Calculated properties

Task: estimate the RPBE result for ErPdSb (F-43m).
Answer: bulk modulus 83 GPa

Q: What does HSE06 give for ReSi (P213)?
A: The lattice constant a is 4.754 Å.
Experimentally, it has a = 4.775 Å (FeSi type).

Q: What does vdW-DF-cx give for hcp Cd (P63/mmc)?
A: The isotropic shear modulus is 24.9 GPa, the isotropic Young's modulus is 65.0 GPa, the isotropic Poisson's ratio is 0.305, the elastic constant C11 is 127 GPa, the elastic constant C12 is 50.7 GPa and the elastic constant C13 is 35.9 GPa.
Measurements on it find a shear modulus of 24 GPa (polycrystal, 298 K), a Young's modulus of 49.9 GPa (isotropic), a Poisson's ratio of 0.3 (hexagonal, polycrystal), a C11 of 113.8 GPa (hcp, single crystal, 298 K), a C12 of 39.3 GPa (hcp, 293 K) and a C13 of 39.9 GPa (hcp, single crystal, 300 K, adiabatic).

Q: What does r2SCANh give for wolframite-type magnesium molybdate (P2/c)?
A: The static dielectric constant is 14.2.
Experimentally, MgMoO4 (C2/m) has a static permittivity of 7 (polycrystal, microwave measurement).